Calculated properties

At the PBEsol level, Co [Im-3m] shows a density of states N(E) averaged over approximately EF ± 0.2 eV of 1.483 states/eV per atom, a Fermi velocity averaged over the Fermi surface of 3.216 10⁵ m/s, a spin polarization near the Fermi level of -80.46 % and a largest on-site spin moment of 1.804 μ_B. In experiments on Co (Im-3m), the ordered moment is 1.7 μB (film, for Co).

At the PBEsol level, PbSi3C4 [Amm2] (Imm2 order) shows a density of 5.836 g/cm^3, a mean nearest-neighbor separation of 1.927 Å, a lattice parameter along the a axis of 3.233 Å, a unit-cell edge length b of 6.505 Å and a unit-cell edge length c of 9.185 Å.

According to PBEsol, Ba3Sr3Pb2S2 [P-4m2] has an atomic volume of 39.2 Å³ per atom.

At the LDA level, Ge3Si [P-6m2] (-1% uniaxial strain along [0001]) shows an E_strained − E_unstrained of 1.178 meV per atom and an axial stress under uniaxial loading (tensile positive) of -1.790 GPa.

At the PBEsol level, LiAgCl2 [Pmn21] shows a hole conductivity effective mass (directional harmonic mean) of 1.843 m_0.

At the PBEsol level, GaAl4P5 [R3m] (+3% biaxial strain in the (0001) plane, other dimensions held) shows a mean nearest-neighbor separation of 2.391 Å, a minimum distance from Al to its nearest neighbors of 2.388 Å and a maximum distance from Al to its first-shell neighbors of 2.422 Å.

At the PBEsol+D3(BJ) level, InGaAsSb [Pmm2] (-0.75% biaxial strain in the (010) plane) shows an atomic volume of 27.2 Å³ per atom.

According to LDA, CsNbWO6 [Imma] (+3% biaxial strain in the (100) plane) has a hole conductivity effective mass (directional harmonic mean) of 1.572 m_0.

According to RPBE, Cd2SSe [P63mc] (on the lattice of Hg2SSe) has a calculated direct band gap of 0.864 eV.

At the PET-OMAD-S (machine-learned potential) level, LiLaPbP2 [Pmmm] (remark: without LO-TO splitting) shows a highest phonon wavenumber at q = 0 (without LO–TO splitting) of 342 cm^-1.

At the PBEsol level, HfTi3N2 [Amm2] (+1% uniaxial strain along [010], other dimensions held) shows a density of states N(E) averaged over approximately EF ± 0.2 eV of 0.478 states/eV per atom, an E_strained − E_unstrained of 1.424 meV per atom and an axial stress under uniaxial loading (tensile positive) of 3.805 GPa.

At the vdW-DF-cx level, Sc2GeHfO7 [Cm] shows a conduction-band effective mass of 1.57 m_0.

According to PBEsol, YLiSi [P-62m] has a lattice parameter along the a axis of 6.938 Å, a unit-cell edge length c of 4.206 Å, a density of 3.521 g/cm^3, a mean nearest-neighbor separation of 2.767 Å, a minimum distance from Si to its nearest neighbors of 2.649 Å and a maximum distance from Si to its first-shell neighbors of 2.971 Å. In the lab, YLiSi (P-62m) shows a = 7.023, c = 4.212 Å (X-ray diffraction).

According to LDA, V6O13 [C2/m] has a net spin moment of 0.20 μB per atom.

At the PBE+D3(BJ) level, Sn4GeS5Se5 [P3m1] (-1.5% biaxial strain in the (0001) plane) shows an E_strained − E_unstrained of 4.716 meV per atom and a mean in-plane stress σ∥ (positive = tensile) of -2.115 GPa.

At the PBEsol level, Li4CaCdGe2 [R-3m] shows a density of states N(E) averaged over approximately EF ± 0.2 eV of 0.242 states/eV per atom.